{"formula": "LaBiFe2O6", "sg": "R3", "xc": "CHGNet 0.3.0 (machine-learned potential)", "volume [Å³ per atom]": 12.7}
{"formula": "Li2HfWS6", "sg": "R3", "xc": "optB86b-vdW", "calculated smallest direct gap [eV]": 0.793}
{"formula": "ScMnBC", "sg": "P4mm", "xc": "MACE-MPA-0 (machine-learned potential)", "shear modulus (Hill average) [GPa]": 48.24, "Young's modulus (Hill average) [GPa]": 129.3, "elastic constant C11 [GPa]": 205.0, "elastic constant C12 [GPa]": 127.7, "elastic constant C13 [GPa]": 62.72, "elastic constant C33 [GPa]": 303.8}
{"formula": "ordered Ga0.5Al0.5Sb", "sg": "Cm", "xc": "DFT (LDA)", "hole mass (harmonic mean over directions) [m_e]": 0.121}
{"formula": "Ga3PSb2", "sg": "Imm2", "case": "biaxially strained by -2.4% in the (010) plane", "xc": "DFT-PBEsol", "energy relative to the unstrained cell [meV/atom]": 12.57, "mean in-plane stress, positive in tension [GPa]": -3.270}
{"formula": "YVO3", "sg": "Imma", "case": "uniaxial strain ∥ [010]: -2%", "xc": "DFT-PBEsol", "longest distance from O to its first shell of neighbours [Å]": 2.203, "mean transverse strain [%]": 0.522}
{"formula": "LiFe6SnGe3", "sg": "R3m", "case": "(0001) plane strained biaxially by -2.4%, remaining dimensions unchanged", "xc": "SevenNet-l3i5 (machine-learned potential)", "energy relative to the unstrained cell [meV/atom]": 12.92, "mean in-plane stress, positive in tension [GPa]": -6.906}
{"formula": "ordered W0.5Mo0.5Se2", "sg": "Pmma", "case": "biaxially strained by +3% in the (100) plane", "xc": "PBE+D3(BJ)", "lowest optical phonon at the zone centre (negative if imaginary) [cm⁻¹]": 26.10, "mean electronic relative permittivity": 14.15, "long-wavelength refractive index (mean over directions)": 3.761}
{"formula": "hexagonal CaLi2", "xc": "DFT-PBEsol", "volume [Å³ per atom]": 27.1, "observed": "volume 28.97 Å³/atom (diffraction)"}
{"formula": "TiSiGe", "sg": "C2/m", "case": "(001) plane strained biaxially by +2.4%, remaining dimensions unchanged", "xc": "PET-OMat-S (machine-learned potential)", "energy relative to the unstrained cell [meV/atom]": 12.40, "mean in-plane stress, positive in tension [GPa]": 5.133}
{"formula": "Na2PdC2", "sg": "P-3m1", "xc": "GLLB-SC", "remark": "doubtful", "hole mass (harmonic mean over directions) [m_e]": 0.818}
{"formula": "ordered In0.375Al0.625Sb", "sg": "Cm", "xc": "BLYP+D3", "remark": "doubtful: it includes the strain energy of another functional's geometry", "energy of formation [eV per atom]": -0.33}
{"formula": "Hf9Mo4Co", "sg": "P63/mmc", "xc": "DFT-PBE", "energy of formation [eV per atom]": -0.17}
{"formula": "HfTi3O8", "sg": "Immm", "case": "+2.25% biaxial strain in the (001) plane, other dimensions held", "xc": "DFT-PBEsol", "mean distance to the nearest neighbour [Å]": 1.984, "shortest distance from O to its first shell of neighbours [Å]": 1.973, "longest distance from O to its first shell of neighbours [Å]": 2.090}
{"formula": "IrCo3Si4", "sg": "R3", "xc": "DFT (LDA)", "energy of formation [eV per atom]": -0.71}
{"formula": "Na2MgSn", "sg": "P63/mmc", "case": "biaxially strained by +1.5% in the (0001) plane", "xc": "DFT-PBEsol", "lattice constant a [Å]": 5.095, "lattice constant c [Å]": 9.914, "density [g/cm³]": 2.816, "mean distance to the nearest neighbour [Å]": 3.104, "shortest distance from Sn to its first shell of neighbours [Å]": 2.942, "longest distance from Sn to its first shell of neighbours [Å]": 2.942, "observed": "unstrained Na2MgSn (P63/mmc): a = 5.049, c = 10.095 Å (single crystal, single-crystal X-ray diffraction)"}